DFT results

crystal; space group; case; functional; remark; calculated direct gap E_g^dir [eV]; experimental value
wurtzite-stannite Cu₂CdGeS₄; -; with r2SCAN cell and atomic positions; DD-r²SCANH with spin-orbit coupling; -; 1.68; band gap = 2.05 eV (orthorhombic wurtzite-like, quoted from earlier experiment)
YPtSb; F-43m; -; HSE; -; 0.89; band gap = 0.16 eV (high-temperature resistivity)
Zn₃P₂S₈; P-4n2; -; PBE0; -; 4.29; band gap = 3.12 eV (optical)
ReO3-type ScF₃; -; -; r²SCANh; -; 8.76; -
Ca₄GdO(BO₃)₃; Cm; -; PBE0; -; 6.87; -
La₂O₂Te; I4/mmm; -; GGA-PBE; -; 2.15; -
zircon-type YAsO₄; I4₁/amd; with r2SCAN cell and atomic positions; DD-RSH-CAM with spin-orbit coupling; -; 8.15; -
Cd2SnO4; Pbam; -; HSE; -; 2.12; -
NiPS₃; C2/m; after r2SCAN+rVV10 structural relaxation; r²SCAN0; -; 4.34; optical gap = 1.8 eV (roughly, the onset of absorption above weak d–d peaks, between 10 and 400 K, by spectroscopic ellipsometry, on a single crystal)
Pr₂Te₄O₁₁; C2/c; -; SCAN; 4f levels left out; 3.91; -
alpha-CsCl; Pm-3m; -; vdW-DF-cx; -; 5.37; band gap = 8.3 eV
iridium sulfide (IrS₂); Pnma; with r2SCAN cell and atomic positions; DD-r²SCANH with spin-orbit coupling; -; 1.04; optical gap = 0.9 eV (300 K, direct)
Ag₂Nb(S₂)(P₂S₆); Pnma; with r2SCAN cell and atomic positions; r²SCANh; -; 2.60; -
chromium chloride (CrCl₂); Pnnm; -; optB88-vdW; -; 0.93; -
β-K₃AlF₆; I4/m; -; r²SCANh; -; 8.66; -
alpha-NaFeO2-type KBiSe₂; -; -; HSE; -; 2.13; KBiSe2 (alloy, Fm-3m): band gap = 0.84 eV (diffuse reflectance)